DFT results

InN in F-43m, +1.2% uniaxial strain along [111] by PET-MAD-S 1.6+D3(BJ) (machine-learned potential) → volume 15.5 Å³ per atom [experiment: unstrained InN (P63mc): volume 15.39 Å³/atom (diffraction)]
K3SbTe4 in I-43m by r²SCAN → volume 39.3 Å³ per atom